monoclinic CsCuCoF6 (space group #15)
functional: DFT-r2SCAN
average volume per atom: 15 Å3/atom

orthorhombic Ce2Ru2Pb (space group #65)
functional: DFT-r2SCAN
modulus of elasticity in shear: 33 GPa
E-modulus: 88 GPa

rhombohedral HgCdTeS (space group #160)
functional: r2SCAN+rVV10
net magnetic moment μ: 0.0 μB/atom

orthorhombic Gd3ReO7 (space group #63)
functional: DFT-r2SCAN
average volume per atom: 13 Å3/atom
experiment: volume = 13.27 Å³/atom (diffraction)